Calculated properties

r2SCAN+U shifted to the HSE06 gap gives NiSO4 in Pmn2_1 a refractive index at 589 nm for light polarized along a of 1.74, a refractive index at 589 nm for light polarized along b of 1.78 and a refractive index along the c axis at 589 nm of 1.79. Measurements on NiSO4 (Cmcm) find a refractive index of 1.723 (powder, at 589 nm, greatest principal value, grain immersion in white light).
DFT-r2SCAN gives Sr2Bi2O5 in Pnma an electron DOS effective mass of 1.8 mₑ, a conduction band effective density of states N_c at 300 K of 6e+19 cm⁻³, an energy offset of the second conduction band from the first of 0.00 eV, an effective mass of holes of 1.3 mₑ, a DOS effective mass m*_DOS (holes) of 3.3 mₑ and a valence-band effective DOS at 300 K of 1.5e+20 cm⁻³.
DFT-r2SCAN gives Zr4NbFe5 in P4/mmm a total magnetic moment per atom of 0.00 μB per atom.
DFT-r2SCAN predicts that Ag2Au8Bi in C2/m has an E_f of 0.03 eV/atom.
DFT-r2SCAN predicts that Y3Ni2Ge4 in C2/m has a reflectance (λ = 450 nm) of 38 %, a reflectance (λ = 550 nm) of 38 %, a reflectance (λ = 633 nm) of 47 % and a reflectance (λ = 650 nm) of 48 %.
DFT-r2SCAN gives EuAl2As2O7 in R32 an electron DOS effective mass of 3.2 mₑ, a conduction band effective density of states N_c at 300 K of 1.4e+20 cm⁻³, an E(next same-spin CB) − E(lowest CB) of 0.80 eV, an E_CBM(opposite spin) − E_CBM of 0.06 eV and a valence-band separation E_v1 − E_v2 within the VBM spin channel of 0.00 eV.
r2SCAN+rVV10 gives Cs2GeSe2S in C2/m an E_f of -1.10 eV/atom.
r2SCAN+rVV10 predicts that C19H13BrO in P-1 has a number of 2p electrons per carbon atom in filled states of 2.8, a DOS-weighted average of E − E_VBM over occupied C 2p states of -4.76 eV, a number of 1s electrons per hydrogen atom in filled states of 0.7, a DOS-weighted average of E − E_VBM over occupied H 1s states of -5.79 eV, a number of 2p electrons per oxygen atom in filled states of 4.6 and a DOS-weighted average of E − E_VBM over occupied O 2p states of -3.01 eV.
DFT-r2SCAN predicts that La3Pd7As4 in C2/m has an avg. Bader charge (La) of 1.65 e, an avg. Bader charge (Pd) of -0.36 e and an avg. Bader charge (As) of -0.60 e.
r2SCAN+rVV10 gives NaCuThTe3 in Cmcm a theoretical minimum direct band gap of 1.22 eV and a theoretical electronic band gap E_g with SOC included of 1.09 eV.
r2SCAN+rVV10 predicts that BaLa2MnSe5 in I4/mcm has an energy above the hull (EAH) of 0.0 meV atom⁻¹, a cohesive energy per atom of 5.14 eV/atom and a D_calc of 5.83 g/cm3.
DFT-r2SCAN predicts that MgRhGa2 in Cmcm has a reflectance (λ = 450 nm) of 50 %, a reflectance (λ = 550 nm) of 47 %, a reflectance (λ = 633 nm) of 48 % and a reflectance (λ = 650 nm) of 49 %.
DFT-r2SCAN predicts that Ni5PdPt6 in Immm has a total magnetic moment per atom of 0.58 μB per atom.
DFT-r2SCAN predicts that Ti2CuZn in P4/mmm has a volume of 14.8 A^3/atom.
DFT-HSE06 predicts that Ba2PtSb2 in C2/m has a theoretical electronic band gap E_g with SOC included of 0.00 eV.
DFT-r2SCAN gives La2MnCdAs2O2 in P-4m2 a nearest-neighbour bond length d(La–O) of 2.40 Å, a nearest-neighbour bond length d(Cd–As) of 2.66 Å and a nearest-neighbour bond length d(Mn–As) of 2.66 Å.